| crystal | symmetry | functional | result | measured |
|---|---|---|---|---|
| Ba2MnS3 | No. 62 | r2SCAN+rVV10 | V/N 27 Å^3/atom | volume 26.93 Å³/atom (diffraction) |
| Ni3AuN | No. 221 | DFT (r2SCAN) | ρ_calc 11.71 g/cm³; E_coh 4.48 eV per atom; Fermi-level density of states 0.766 per eV per atom | - |
| YGeTe4 | Cmcm | r2SCAN+D4 | V/N 32 Å^3/atom | - |
| TlHg2RhF6 | No. 2 | DFT (r2SCAN) | ΔHf -1.6 eV per atom | - |
| ordered Mg1.5Cd1.5Ag6Al | No. 155 | DFT (PBEsol) | ΔHf -0.1 eV per atom | - |
| Hg2SnCl6 | No. 1 | r2SCAN+rVV10 | ρ_calc 4.61 g/cm³; E_coh 2.39 eV per atom | - |
| LuAuO2 | No. 166 | DFT (r2SCAN) | ΔHf -2.4 eV per atom | - |
| Y2Ti3WO12 | No. 14 | DFT (r2SCAN) | ΔHf -3.3 eV per atom | - |
| KBiTi2O6 | No. 99 | DFT (PBEsol) | net magnetic moment μ 0.0 μB per atom | - |
| Tl2Ag2ThTe4 | No. 12 | r2SCAN+rVV10 | ρ_calc 8.09 g/cm³; energy relative to competing phases 8 meV per atom; E_coh 3.72 eV per atom | - |
| Ba(IO3)2 | R3 | optB86b-vdW | V/N 19 Å^3/atom | - |
| Ca2PdAs | No. 225 | r2SCAN, from the optical spectrum | plasma frequency of the Drude term 4.18 eV | - |
| In3BS3 | No. 11 | DFT (r2SCAN) | ρ_calc 3.98 g/cm³; energy relative to competing phases 214 meV per atom; E_coh 3.58 eV per atom | - |
| LaInBi2 | No. 63 | DFT (r2SCAN) | net magnetic moment μ 0.0 μB per atom | - |
| BiInBr6 | No. 148 | r2SCAN+rVV10 | V/N 31 Å^3/atom | - |
| CsLiWO4 | No. 82 | DFT (r2SCAN) | V/N 21 Å^3/atom | - |